Relaxed structures from a DFT study of Co on Zr's site in PbZrO3 (Pbam)

They can include metastable forms and reference structures, such as a clean host or a free molecule. Learned potentials proposed many of the starting structures, and made any amorphous part.

A periodic cell (CoO48Pb16Zr15, charge -1), relaxed in r2SCAN with forces of up to 0.23 eV/Å left:
80
Lattice="-5.9157 0 8.2202 5.9157 0 8.2202 0 11.8259 0" pbc="T T T"
O -0.121 8.92 1.752
O 0.263 2.9 1.938
O 0.112 5.865 2.11
Zr -1.374 7.298 2.054
O -0.036 11.807 2.373
Pb 1.18 1.772 3.846
O 1.56 4.267 4.005
Pb 1.665 7.085 4.005
O -1.317 1.816 4.103
Pb -1.775 4.444 4.11
O -1.562 7.648 4.097
O 1.281 10.002 4.11
Pb -1.117 10.407 4.112
O -2.97 5.9 5.83
O 2.887 5.968 5.819
O -0.142 11.673 5.945
O 2.968 0.008 6.048
O -3.017 0.064 5.962
O -0.032 5.867 5.999
Zr -1.524 1.485 6.148
Zr 1.559 10.365 6.127
Zr 4.375 1.48 6.177
Zr 1.427 4.444 6.167
Zr -1.419 7.368 6.207
O -3.086 8.771 6.212
Zr -4.358 10.363 6.201
O 0.223 2.78 6.337
O 3.165 3.136 6.265
O -2.763 3.107 6.371
O 2.852 8.811 6.517
O -0.096 8.905 6.488
Pb -1.143 10.342 8.124
O -1.223 1.229 8.23
O 4.728 1.315 8.226
Pb 1.181 1.571 8.224
O 1.766 4.677 8.205
O -1.785 7.032 8.222
O 4.173 7 8.214
Pb 1.775 7.485 8.216
Pb 4.733 10.226 8.222
O -4.693 10.656 8.212
O 1.196 10.711 8.224
Pb -4.675 1.764 8.316
Pb 4.21 4.401 8.297
O -4.248 4.567 8.314
Pb -1.834 4.402 8.368
Pb -4.236 7.181 8.501
O 0.133 2.855 10.034
O 2.848 8.776 10.019
O -0.113 8.94 9.976
O 3.128 3.091 10.083
O -3.118 8.729 10.067
O -2.894 3.121 10.214
Zr -1.521 1.434 10.3
Zr 4.357 1.462 10.269
Co -4.409 4.432 10.275
Zr 1.408 4.463 10.29
Zr -1.397 7.425 10.271
Zr -4.362 10.349 10.27
Zr 1.545 10.359 10.273
O -3.003 0.046 10.433
O 2.933 0.035 10.412
O -3.098 5.877 10.43
O -0.068 5.859 10.361
O 2.985 5.883 10.583
O -0.054 11.805 10.613
Pb -1.883 4.367 12.239
O -1.316 1.857 12.329
O 1.605 4.103 12.339
O -1.611 7.639 12.303
O 1.292 9.996 12.313
Pb 1.173 1.504 12.446
Pb 1.865 7.465 12.441
Pb -1.128 10.351 12.402
O -0.038 11.803 13.981
O -0.001 5.908 14.305
Zr 1.427 4.464 14.398
Zr -1.444 7.356 14.351
O 0.243 2.773 14.537
O -0.204 9.015 14.566

A periodic cell (CoO48Pb16Zr15, charge -1, atomic moments summing to 2 μB), relaxed in r2SCAN with forces of up to 0.13 eV/Å left:
80
Lattice="-5.9157 0 8.2202 5.9157 0 8.2202 0 11.8259 0" pbc="T T T"
O -0.17 8.993 1.773
O 0.299 2.895 1.935
Co 1.451 4.461 2.072
O 0.002 5.972 2.127
Zr -1.437 7.374 2.062
O 0.004 0.023 2.381
Pb 1.182 1.736 3.896
O 1.563 4.205 4.006
Pb 1.699 7.201 4.021
O -1.298 1.832 4.102
Pb -1.747 4.496 4.076
O -1.624 7.703 4.114
O 1.283 9.988 4.108
Pb -1.127 10.409 4.09
O -2.983 5.902 5.822
O 2.866 5.98 5.832
O -0.122 11.689 5.897
O 2.966 0.015 6.048
O -3.008 0.059 5.983
O -0.054 5.862 5.976
Zr -1.516 1.48 6.146
Zr 1.551 10.379 6.126
Zr 4.383 1.488 6.173
Zr 1.423 4.464 6.162
Zr -1.441 7.372 6.213
Zr -4.348 10.352 6.199
O 0.227 2.78 6.34
O 3.163 3.135 6.27
O -3.09 8.767 6.262
O -2.771 3.087 6.402
O 2.835 8.806 6.482
O -0.098 8.903 6.477
Pb -1.148 10.323 8.119
O -1.165 1.167 8.217
O 4.746 1.301 8.23
Pb 1.228 1.571 8.19
O 1.764 4.687 8.202
O -1.795 7.036 8.229
O 4.139 7.01 8.207
Pb 1.752 7.5 8.178
Pb 4.731 10.264 8.192
O -4.696 10.663 8.215
O 1.179 10.713 8.223
Pb -4.653 1.737 8.298
Pb 4.209 4.444 8.265
O -4.254 4.578 8.318
Pb -1.833 4.363 8.368
Pb -4.28 7.163 8.53
O 0.222 2.787 10.026
O 2.803 8.779 9.981
O -0.135 8.938 10
O 3.176 3.133 10.088
O -3.154 8.696 10.093
O -2.71 3.058 10.177
Zr -1.482 1.407 10.286
Zr 4.367 1.481 10.267
Zr 1.408 4.454 10.287
Zr -1.405 7.41 10.262
Zr -4.361 10.354 10.266
Zr 1.547 10.372 10.274
O 2.959 0.036 10.404
O -0.115 5.811 10.366
O -3.146 5.88 10.449
O -2.952 11.819 10.424
O 2.932 5.918 10.617
O -0.01 11.772 10.668
Pb -1.887 4.318 12.189
O -1.282 1.842 12.337
O 1.589 4.093 12.34
O -1.642 7.618 12.303
O 1.326 9.981 12.32
Pb 1.187 1.493 12.436
Pb 1.837 7.462 12.442
Pb -1.114 10.35 12.407
O -0.036 11.788 13.994
O -0.016 5.888 14.326
Zr 1.43 4.448 14.382
Zr -1.445 7.351 14.355
O 0.246 2.762 14.559
O -0.194 8.997 14.571

A periodic cell (CoO48Pb16Zr15, charge -1, atomic moments summing to 3.9 μB), relaxed in r2SCAN with forces of up to 0.19 eV/Å left:
80
Lattice="-5.9157 0 8.2202 5.9157 0 8.2202 0 11.8259 0" pbc="T T T"
O -0.182 9.001 1.774
O 0.284 2.926 1.907
Co 1.386 4.386 2.038
O 0.101 5.99 2.123
Zr -1.41 7.348 2.055
O -0.001 0.029 2.401
Pb 1.149 1.666 4.035
Pb 1.723 7.206 3.984
O -1.309 1.852 4.102
O 1.601 4.158 4.098
Pb -1.773 4.471 4.11
O -1.583 7.724 4.105
O 1.285 9.983 4.107
Pb -1.122 10.371 4.108
O -2.961 5.904 5.775
O 2.893 5.972 5.841
O -0.075 11.756 5.835
O -3.012 0.053 6.01
O -0.046 5.876 6.024
O 2.942 0.029 6.054
Zr 1.539 10.368 6.138
Zr -1.528 1.47 6.159
Zr 4.376 1.48 6.169
Zr 1.421 4.469 6.163
Zr -1.44 7.377 6.197
Zr -4.367 10.337 6.188
O 0.229 2.777 6.347
O -3.101 8.762 6.268
O -2.757 3.096 6.398
O 3.151 3.102 6.391
O 2.84 8.816 6.482
O -0.135 8.95 6.459
O -1.18 1.172 8.22
O 4.775 1.267 8.237
Pb -4.675 1.581 8.244
Pb 1.22 1.553 8.2
Pb 4.178 4.383 8.233
O -4.178 4.711 8.232
O 1.788 4.735 8.229
O 4.154 7.039 8.212
O -1.799 7.06 8.225
Pb 1.779 7.465 8.183
Pb 4.708 10.242 8.18
Pb -1.182 10.293 8.178
O -4.717 10.711 8.215
O 1.166 10.716 8.22
Pb -1.84 4.372 8.318
Pb -4.264 7.17 8.449
O 3.179 3.107 10.047
O 2.794 8.764 10.014
O -0.166 8.976 9.994
O 0.204 2.806 10.058
O -2.757 3.093 10.14
O -3.162 8.706 10.105
Zr -1.52 1.431 10.281
Zr 4.358 1.445 10.279
Zr 1.426 4.448 10.286
Zr -1.41 7.384 10.27
Zr -4.379 10.351 10.273
Zr 1.528 10.357 10.272
O 2.937 0.03 10.408
O -0.04 5.867 10.395
O -2.962 11.821 10.403
O -3.048 5.891 10.511
O 2.973 5.909 10.64
O -0.03 11.792 10.658
Pb -1.927 4.369 12.142
O -1.334 1.83 12.337
O 1.651 4.062 12.327
O -1.621 7.675 12.31
O 1.308 9.993 12.321
Pb 1.153 1.483 12.399
Pb 1.846 7.417 12.396
Pb -1.136 10.364 12.384
O -0.038 11.796 14.008
O 0.015 5.919 14.284
Zr 1.426 4.449 14.379
Zr -1.438 7.347 14.35
O 0.243 2.766 14.565
O -0.196 9.004 14.596

A periodic cell (CoO48Pb16Zr15, charge +1, atomic moments summing to 1.9 μB), relaxed in r2SCAN with forces of up to 0.21 eV/Å left:
80
Lattice="-5.9157 0 8.2202 5.9157 0 8.2202 0 11.8259 0" pbc="T T T"
O 0.387 3.154 1.847
O -0.153 8.958 1.765
Zr -1.359 7.301 2.05
O 0.114 5.845 2.177
O 0.025 0.095 2.386
O 1.573 4.215 3.98
Pb -1.725 4.418 3.995
Pb 1.724 7.225 4.041
Pb 1.136 1.529 4.12
O -1.309 1.891 4.089
O -1.596 7.682 4.099
O 1.305 9.975 4.105
Pb -1.115 10.28 4.208
O 0.009 0.02 5.781
O 2.899 5.956 5.812
O -2.959 5.887 5.86
O 2.965 0.016 6.042
O 0.023 5.936 6.023
O -2.936 11.803 5.999
Zr -1.543 1.477 6.154
Zr 4.388 1.473 6.186
O 3.171 3.138 6.247
Zr 1.426 4.462 6.152
Zr -1.426 7.35 6.191
Zr -4.377 10.35 6.179
Zr 1.552 10.359 6.161
O 0.209 2.805 6.326
O -3.163 8.709 6.311
O -0.232 9.046 6.358
O -2.811 3.049 6.458
O 2.818 8.784 6.493
O -1.196 1.18 8.221
Pb 1.174 1.546 8.198
Pb 4.213 4.361 8.248
O 1.78 4.66 8.197
O -1.799 7.039 8.227
O 4.171 7.006 8.218
Pb 1.802 7.424 8.238
Pb 4.71 10.204 8.206
Pb -1.217 10.318 8.205
O -4.717 10.703 8.21
O 1.144 10.698 8.217
O 4.742 1.378 8.266
Pb -4.682 1.642 8.267
Pb -1.809 4.401 8.294
O -4.193 4.708 8.34
Pb -4.206 7.321 8.291
O -3.145 8.716 10.043
O 2.837 8.764 10.014
O -0.15 8.943 9.995
O 0.172 2.814 10.051
O 3.223 3.139 10.136
O -2.859 3.169 10.152
Zr -1.538 1.44 10.296
Zr 4.3 1.373 10.302
Co -4.389 4.461 10.281
Zr 1.411 4.452 10.281
Zr -1.405 7.408 10.264
Zr 1.514 10.318 10.276
Zr -4.382 10.358 10.273
O -2.971 0.01 10.419
O 2.878 0.032 10.409
O -0.062 5.859 10.356
O -3.133 5.808 10.505
O 2.965 5.914 10.587
O -0.072 11.797 10.635
O -1.316 1.859 12.332
O 1.601 4.101 12.343
Pb -1.873 4.341 12.286
O -1.669 7.637 12.293
O 1.296 9.976 12.317
Pb 1.132 1.494 12.381
Pb 1.855 7.401 12.391
Pb -1.16 10.381 12.4
O -0.031 11.811 13.996
O 0.004 5.898 14.296
Zr -1.439 7.338 14.347
Zr 1.446 4.452 14.384
O 0.252 2.764 14.587
O -0.214 8.998 14.606

A periodic cell (CoO48Pb16Zr15, charge +1, atomic moments summing to 3.8 μB), relaxed in r2SCAN with forces of up to 0.20 eV/Å left:
80
Lattice="-5.9157 0 8.2202 5.9157 0 8.2202 0 11.8259 0" pbc="T T T"
O 0.314 3.236 1.79
O -0.209 9.037 1.79
Zr -1.446 7.403 2.046
Co 1.409 4.569 2.066
O 0.021 5.957 2.231
O 0.111 0.206 2.34
O 1.529 4.188 3.94
Pb -1.684 4.464 3.915
Pb 1.152 1.503 4.149
O -1.312 1.894 4.104
Pb 1.727 7.286 4.063
O -1.667 7.751 4.114
O 1.296 10.007 4.102
Pb -1.143 10.259 4.254
O 0.051 0.059 5.789
O -2.933 5.86 5.841
O 2.91 5.926 5.803
O 0.049 5.972 5.984
O -2.865 11.737 6.028
O 2.991 11.82 6.034
Zr -1.543 1.485 6.16
Zr 4.41 1.483 6.17
O 3.125 3.099 6.234
Zr 1.427 4.466 6.16
Zr -1.443 7.335 6.192
Zr -4.374 10.35 6.181
Zr 1.557 10.367 6.16
O 0.179 2.832 6.343
O -0.272 9.073 6.318
O -3.21 8.661 6.373
O 2.789 8.757 6.452
O -2.861 3.005 6.56
O -1.135 1.117 8.211
Pb 1.217 1.534 8.152
Pb 4.224 4.364 8.203
O 1.764 4.673 8.195
O 4.143 7.001 8.213
O -1.802 7.053 8.231
Pb 1.784 7.432 8.196
Pb -1.237 10.32 8.198
Pb 4.706 10.251 8.166
O -4.721 10.692 8.214
O 1.14 10.679 8.212
O 4.721 1.355 8.263
Pb -4.681 1.615 8.308
Pb -1.8 4.351 8.34
Pb -4.205 7.341 8.289
O -4.184 4.783 8.393
O 2.813 8.769 9.948
O -0.155 8.935 10.029
O 0.275 2.741 10.067
O -2.694 3.059 10.112
O 3.263 3.176 10.135
O -3.185 8.682 10.057
Zr -1.504 1.402 10.271
Zr 4.314 1.39 10.306
Zr 1.417 4.445 10.273
Zr -1.407 7.401 10.268
Zr 1.52 10.324 10.278
Zr -4.39 10.363 10.274
O 2.91 0.026 10.409
O -0.118 5.8 10.364
O -2.893 11.751 10.416
O -3.155 5.823 10.547
O 2.92 5.942 10.623
O 0 11.766 10.691
Pb -1.897 4.291 12.181
Pb 1.151 1.474 12.306
O -1.265 1.83 12.329
O 1.595 4.083 12.342
O -1.664 7.635 12.299
O 1.358 9.951 12.33
Pb 1.8 7.372 12.442
Pb -1.156 10.366 12.391
O -0.007 11.802 14.017
O 0.052 5.915 14.323
Zr 1.459 4.413 14.352
Zr -1.435 7.317 14.353
O 0.205 2.813 14.646
O -0.219 8.989 14.604

A periodic cell (CoO48Pb16Zr15, charge +3), relaxed in r2SCAN with forces of up to 0.15 eV/Å left:
80
Lattice="-5.9157 0 8.2202 5.9157 0 8.2202 0 11.8259 0" pbc="T T T"
O -0.165 8.983 1.793
O 0.358 3.152 1.907
O -0.009 4.529 2.048
O -0.003 0.088 2.386
O 1.784 4.141 3.981
Pb 1.18 1.463 4.114
O -1.351 1.891 4.083
Pb -1.832 4.365 4.054
O -1.53 7.694 4.092
O 1.296 10.012 4.113
Pb 1.839 7.404 4.185
Pb -1.106 10.312 4.181
O -0.001 0.023 5.77
O 2.98 5.935 5.84
O -2.943 5.915 5.866
O 2.966 0.008 6.019
O -2.984 0.035 6.09
Zr -1.527 1.481 6.146
Zr 1.453 4.429 6.067
O 0.12 6.013 6.082
Zr -1.421 7.368 6.142
Zr -4.366 10.338 6.139
Zr 4.379 1.486 6.181
Zr 1.532 10.379 6.207
O 0.191 2.851 6.31
O 3.147 3.127 6.315
Zr -4.45 4.423 6.268
O -2.758 3.111 6.399
O -3.164 8.703 6.381
O 2.739 8.709 6.372
O -0.22 9.047 6.407
Pb 1.62 7.327 8.042
Pb -4.665 1.413 8.112
O -1.18 1.24 8.222
Pb 1.205 1.569 8.203
Pb -1.686 4.421 8.192
Pb 4.14 4.406 8.204
O 1.752 4.732 8.185
O -1.755 7.019 8.228
O 4.22 7.01 8.243
Pb -1.265 10.294 8.191
Pb 4.738 10.318 8.185
O -4.742 10.733 8.213
O 1.121 10.769 8.22
O 4.758 1.305 8.256
Pb -4.124 7.345 8.305
O -4.04 4.712 8.359
O -3.1 8.771 10.035
O 2.768 8.847 9.967
O -0.16 8.96 9.96
O 0.25 2.791 10.103
O 3.236 3.171 10.095
O -2.651 3.284 10.139
Zr 4.225 7.602 10.249
Zr -1.51 1.433 10.28
Zr 4.28 1.386 10.292
Co -4.081 4.393 10.29
Zr 1.43 4.462 10.272
Zr -1.392 7.418 10.275
Zr -4.381 10.356 10.28
Zr 1.422 10.392 10.29
O -3.038 0.102 10.407
O 2.834 0.07 10.408
O -0.035 5.88 10.408
O -3.169 5.929 10.567
O 3.006 5.921 10.611
O -0.106 11.805 10.669
O -1.324 1.902 12.343
Pb -1.773 4.356 12.303
O -1.639 7.696 12.324
O 1.27 9.989 12.329
Pb 1.144 1.572 12.355
O 1.639 4.144 12.368
Pb 1.681 7.255 12.524
Pb -1.205 10.351 12.476
O -0.015 0.019 14.078
O 0.114 5.986 14.257
Zr -1.403 7.353 14.416
O 0.221 2.816 14.578
O -0.232 9.05 14.593

A periodic cell (CoO48Pb16Zr15, charge +3, atomic moments summing to 1.9 μB), relaxed in r2SCAN with forces of up to 0.17 eV/Å left:
80
Lattice="-5.9157 0 8.2202 5.9157 0 8.2202 0 11.8259 0" pbc="T T T"
O -0.179 8.999 1.821
O 0.334 3.01 1.869
Zr -1.377 7.327 2.041
O 0.128 5.732 2.263
O 0.16 0.278 2.519
O 1.575 3.879 3.934
Pb 1.719 7.254 3.998
Pb 0.786 1.784 4.052
O -1.427 1.958 4.073
Pb -1.705 4.56 4.069
O -1.613 7.681 4.1
O 1.326 9.921 4.101
Pb -1.128 10.252 4.197
O 0.182 0.215 5.557
O 2.899 5.896 5.675
O -2.936 5.867 5.882
O 0.038 5.951 5.95
O -2.834 11.729 6.017
Zr 1.588 10.365 6.13
O 3.047 11.781 6.051
Zr -1.601 1.502 6.19
Zr 4.393 1.484 6.176
O 0.205 2.832 6.16
Zr 1.462 4.487 6.246
Zr -1.417 7.373 6.194
Zr -4.369 10.355 6.188
O 3.166 3.131 6.324
O -3.193 8.667 6.339
O -0.287 9.14 6.315
O -2.837 3.042 6.523
O 2.789 8.752 6.465
O -1.155 1.155 8.182
Pb 1.202 1.483 8.198
O 1.747 4.745 8.212
O -1.798 7.025 8.229
O 4.162 6.981 8.216
Pb 4.702 10.223 8.174
Pb -1.242 10.313 8.246
O -4.728 10.699 8.236
O 1.128 10.726 8.181
O 4.756 1.233 8.259
Pb -4.687 1.61 8.317
Pb -1.842 4.446 8.344
Pb 4.292 4.373 8.275
Pb -4.2 7.348 8.265
Pb 1.781 7.449 8.271
O -4.206 4.749 8.429
O 0.167 2.813 10.041
O 3.14 3.103 10.027
O -3.145 8.707 10.038
O 2.841 8.736 10.014
O -0.133 8.931 9.991
O -2.898 3.135 10.088
Zr 4.246 1.437 10.234
Zr -1.531 1.45 10.293
Co -4.392 4.392 10.294
Zr 1.407 4.442 10.299
Zr -1.399 7.396 10.284
Zr 1.512 10.311 10.274
Zr -4.343 10.351 10.298
O 2.908 0.007 10.354
O -0.069 5.851 10.386
O -2.916 11.806 10.419
O -3.092 5.751 10.639
O 2.989 5.89 10.612
O -0.031 11.816 10.62
Pb 1.14 1.464 12.337
O -1.305 1.834 12.327
Pb -1.801 4.377 12.292
O -1.656 7.68 12.301
O 1.35 9.985 12.314
O 1.574 4.098 12.361
Pb 1.825 7.437 12.412
Pb -1.168 10.398 12.403
O 0.028 11.822 13.998
O -0.016 5.888 14.306
Zr -1.445 7.357 14.346
Zr 1.423 4.435 14.373
O -0.208 8.989 14.594
O 0.205 2.804 14.653

A periodic cell (CoO48Pb16Zr15, charge +3, atomic moments summing to 3.6 μB), relaxed in r2SCAN:
80
Lattice="-5.9157 0 8.2202 5.9157 0 8.2202 0 11.8259 0" pbc="T T T"
O 0.353 3.211 1.697
O -0.141 8.962 1.731
Zr -1.368 7.332 2.039
O 0.119 5.845 2.2
O 0.061 0.159 2.379
O 1.524 4.108 3.893
Pb -1.617 4.444 3.915
Pb 1.089 1.509 4.122
O -1.319 1.916 4.098
Pb 1.717 7.278 4.09
O -1.619 7.709 4.111
O 1.305 9.993 4.094
Pb -1.167 10.254 4.267
O 2.966 5.864 5.687
O 0.072 0.094 5.766
O -2.889 5.826 5.867
O 0.11 5.999 5.982
O -2.852 11.705 5.996
O 3.016 11.791 6.004
Zr -1.574 1.488 6.159
Zr 4.389 1.486 6.184
O 3.111 3.102 6.21
Zr 1.434 4.439 6.223
Zr -1.408 7.319 6.184
Zr -4.4 10.361 6.185
Zr 1.556 10.352 6.163
O -0.304 9.098 6.319
O 0.132 2.87 6.352
O -3.258 8.616 6.442
O 2.753 8.71 6.439
O -2.907 2.989 6.592
O -1.192 1.147 8.215
Pb 1.171 1.499 8.177
O 1.771 4.704 8.2
O -1.779 7.003 8.24
O 4.158 6.983 8.206
Pb 4.683 10.226 8.207
Pb -1.249 10.306 8.217
O 1.144 10.682 8.214
O -4.734 10.757 8.213
O 4.692 1.312 8.265
Pb -4.713 1.614 8.271
Pb -1.757 4.386 8.277
Pb 4.322 4.352 8.271
Pb -4.116 7.33 8.288
Pb 1.794 7.432 8.261
O -4.153 4.917 8.415
O 0.197 2.792 10.03
O -3.173 8.682 9.972
O 2.857 8.765 9.997
O -0.145 8.93 10.016
O -2.878 3.192 10.091
O 3.258 3.171 10.126
Zr -1.538 1.439 10.274
Zr 4.277 1.379 10.299
Zr 1.427 4.429 10.283
Co -4.385 4.482 10.27
Zr -1.381 7.377 10.299
Zr 1.512 10.294 10.285
Zr -4.4 10.368 10.275
O 2.847 0.05 10.43
O -0.057 5.833 10.412
O -2.96 0.004 10.454
O -3.085 5.802 10.635
O 2.972 5.919 10.609
O -0.061 11.817 10.653
Pb 1.148 1.445 12.273
O -1.292 1.918 12.32
O 1.58 4.081 12.344
Pb -1.962 4.308 12.25
O -1.654 7.711 12.303
O 1.332 9.968 12.335
Pb 1.827 7.365 12.399
Pb -1.201 10.352 12.413
O 0.013 0.033 13.992
Zr 1.452 4.428 14.319
O 0.074 5.955 14.291
Zr -1.422 7.341 14.354
O -0.251 9.031 14.615
O 0.16 2.867 14.728

A periodic cell (CoO48Pb16Zr15, charge -3, atomic moments summing to 2.1 μB), relaxed in r2SCAN with forces of up to 0.13 eV/Å left:
80
Lattice="-5.9157 0 8.2202 5.9157 0 8.2202 0 11.8259 0" pbc="T T T"
O -0.284 9.111 1.834
O 0.214 2.658 1.963
O 0.213 6.354 2.158
Co 0.706 4.503 2.281
O -0.001 11.805 2.484
Pb -1.566 4.407 3.937
Pb 1.744 7.347 3.936
Pb 1.165 1.569 3.96
O -1.324 1.858 4.129
O -1.647 7.707 4.111
O 1.306 9.949 4.113
Pb -1.153 10.37 4.125
O 1.579 4.078 4.159
O 0.001 11.811 5.806
O -2.98 5.922 5.91
O 2.932 5.931 5.887
O -0.009 5.909 6.002
O -2.938 11.815 5.986
O 3.018 11.781 6.025
Zr 1.547 10.382 6.136
Zr -1.518 1.475 6.171
Zr 4.398 1.497 6.186
Zr 1.423 4.464 6.172
Zr -1.447 7.354 6.197
O -3.131 8.754 6.219
Zr -4.357 10.36 6.208
O 2.802 8.775 6.444
O -0.164 8.987 6.389
O 0.155 2.84 6.469
O -2.836 3.003 6.472
O 3.083 3.034 6.463
Pb 1.731 7.432 8.12
O -1.161 1.057 8.221
O 4.674 1.146 8.235
Pb 1.224 1.58 8.194
O -4.277 4.569 8.202
O 1.813 4.775 8.242
O 4.145 7.056 8.219
O -1.674 7.242 8.229
Pb -1.198 10.242 8.155
Pb 4.71 10.32 8.161
O -4.718 10.635 8.221
O 1.175 10.672 8.216
Pb -4.541 1.921 8.343
Pb 4.147 4.412 8.251
Pb -1.949 4.376 8.36
Pb -4.259 7.022 8.571
O 0.199 2.839 9.972
O 2.703 8.704 10.009
O -0.236 9.11 10.05
O -2.688 2.969 10.052
O 3.15 3.053 10.071
O -3.208 8.699 10.182
Zr -1.465 1.364 10.283
Zr 4.383 1.419 10.255
Zr 1.43 4.457 10.31
Zr -1.361 7.404 10.279
Zr 4.415 7.446 10.278
Zr -4.399 10.352 10.258
Zr 1.522 10.359 10.279
O -2.908 5.986 10.438
O 0.075 5.971 10.371
O -2.944 11.787 10.414
O 3.015 11.736 10.47
O 3.083 5.813 10.602
O 0.104 0.043 10.694
Pb -2.076 4.336 11.97
O -1.318 1.808 12.332
O 1.546 4.058 12.317
O -1.577 7.719 12.33
O 1.306 9.958 12.331
Pb 1.179 1.474 12.424
Pb -1.137 10.308 12.433
Pb 1.812 7.467 12.515
O 0.015 11.822 13.996
Zr 1.418 4.471 14.335
O 0.04 5.968 14.301
Zr -1.452 7.34 14.361
O -0.233 9.046 14.546
O 0.163 2.819 14.609

A periodic cell (CoO48Pb16Zr15, charge -2, atomic moments summing to 3 μB), relaxed in r2SCAN with forces of up to 0.20 eV/Å left:
80
Lattice="-5.9157 0 8.2202 5.9157 0 8.2202 0 11.8259 0" pbc="T T T"
O -0.175 8.997 1.775
O 0.211 2.746 1.913
Co 1.393 4.429 2.066
O 0.108 6.063 2.14
Zr -1.432 7.364 2.057
O -0.037 11.786 2.413
Pb 1.159 1.708 3.864
Pb 1.65 7.142 3.979
O -1.34 1.801 4.107
O 1.62 4.156 4.117
Pb -1.789 4.473 4.14
O -1.579 7.716 4.109
O 1.283 9.981 4.112
Pb -1.144 10.418 4.077
O -2.946 5.893 5.767
O 2.906 5.976 5.83
O -0.111 11.706 5.886
O 2.961 0.008 6.043
O -3.019 0.056 5.982
O -0.03 5.876 5.991
Zr -1.518 1.462 6.15
Zr 1.543 10.37 6.123
Zr 4.376 1.478 6.165
Zr 1.431 4.445 6.168
Zr -1.438 7.375 6.205
O -3.097 8.762 6.24
Zr -4.367 10.346 6.204
O 0.202 2.798 6.391
O -2.753 3.096 6.373
O 3.148 3.097 6.422
O 2.843 8.815 6.488
O -0.099 8.908 6.496
O -1.193 1.167 8.226
O 4.748 1.182 8.213
Pb 1.219 1.555 8.212
O -4.165 4.682 8.203
O 1.796 4.763 8.228
O 4.153 7.034 8.213
O -1.778 7.054 8.222
Pb 1.757 7.473 8.172
Pb -1.164 10.296 8.153
Pb 4.707 10.271 8.202
O -4.712 10.696 8.218
O 1.182 10.722 8.217
Pb -4.688 1.665 8.294
Pb -1.846 4.353 8.307
Pb 4.177 4.405 8.258
Pb -4.259 7.121 8.515
O 0.186 2.829 10.033
O 3.125 3.066 10.008
O 2.778 8.753 10.027
O -0.164 9.005 9.973
O -2.745 3.072 10.142
O -3.125 8.747 10.095
Zr -1.512 1.423 10.285
Zr 4.375 1.471 10.258
Zr 1.423 4.457 10.287
Zr -1.403 7.405 10.281
Zr -4.377 10.34 10.273
Zr 1.528 10.365 10.268
O -3.001 0.034 10.426
O -0.021 5.888 10.393
O 2.952 11.821 10.422
O -3.007 5.983 10.534
O 3.004 5.873 10.631
O -0.006 11.814 10.662
Pb -1.931 4.383 12.111
O -1.334 1.843 12.338
O 1.654 4.061 12.321
O -1.527 7.722 12.32
O 1.299 9.981 12.322
Pb 1.169 1.456 12.404
Pb 1.838 7.451 12.426
Pb -1.134 10.331 12.397
O -0.019 11.809 13.987
O 0.028 5.942 14.293
Zr -1.444 7.362 14.349
Zr 1.413 4.457 14.376
O 0.216 2.793 14.581
O -0.205 9.034 14.586

A periodic cell (CoO48Pb16Zr15, atomic moments summing to 1 μB), relaxed in r2SCAN with forces of up to 0.21 eV/Å left:
80
Lattice="-5.9157 0 8.2202 5.9157 0 8.2202 0 11.8259 0" pbc="T T T"
O -0.12 8.918 1.748
O 0.333 2.987 1.931
O 0.118 5.827 2.104
Zr -1.378 7.3 2.052
O -0.023 0.008 2.378
Pb 1.177 1.727 3.898
O 1.568 4.246 3.988
Pb 1.703 7.149 4.032
O -1.296 1.84 4.092
Pb -1.76 4.451 4.123
O -1.563 7.638 4.097
O 1.285 9.994 4.108
Pb -1.114 10.379 4.116
O -2.983 5.907 5.839
O 2.87 5.979 5.824
O -0.146 11.675 5.928
O -3.034 0.083 5.958
O -0.047 5.853 5.997
O 2.958 0.022 6.052
Zr -1.524 1.483 6.145
Zr 1.558 10.366 6.135
Zr 4.374 1.481 6.181
Zr 1.426 4.448 6.172
Zr -1.422 7.367 6.209
O -3.072 8.783 6.217
Zr -4.357 10.359 6.194
O 0.233 2.773 6.327
O 3.18 3.152 6.25
O -2.756 3.113 6.377
O 2.856 8.814 6.511
O -0.094 8.901 6.483
Pb -1.151 10.347 8.115
O -1.228 1.233 8.226
O 4.747 1.343 8.244
Pb 1.182 1.571 8.226
O 1.758 4.67 8.201
O -1.795 7.022 8.228
O 4.176 7.003 8.214
Pb 1.78 7.477 8.21
Pb 4.734 10.218 8.208
O -4.695 10.677 8.21
O 1.188 10.709 8.226
Pb -4.678 1.726 8.285
Pb -1.809 4.393 8.333
Pb 4.207 4.392 8.292
O -4.243 4.583 8.332
Pb -4.23 7.203 8.468
O 0.126 2.857 10.025
O 2.852 8.767 10.034
O -0.113 8.938 9.98
O 3.141 3.091 10.09
O -3.127 8.717 10.065
O -2.896 3.164 10.21
Zr -1.516 1.433 10.305
Zr 4.321 1.43 10.28
Co -4.407 4.43 10.278
Zr 1.408 4.459 10.294
Zr -1.386 7.429 10.261
Zr 1.534 10.344 10.272
Zr -4.36 10.353 10.267
O 2.922 0.029 10.418
O -3.004 0.051 10.439
O -3.148 5.852 10.434
O -0.075 5.854 10.356
O 2.983 5.885 10.581
O -0.065 11.807 10.611
O -1.325 1.863 12.333
O 1.585 4.108 12.344
Pb -1.861 4.365 12.28
O -1.651 7.616 12.295
O 1.287 10.002 12.312
Pb 1.875 7.464 12.422
Pb -1.139 10.364 12.409
Pb 1.173 1.496 12.456
O -0.05 11.799 13.984
O -0.026 5.88 14.308
Zr 1.432 4.462 14.387
Zr -1.44 7.353 14.351
O 0.265 2.75 14.546
O -0.195 9.003 14.566
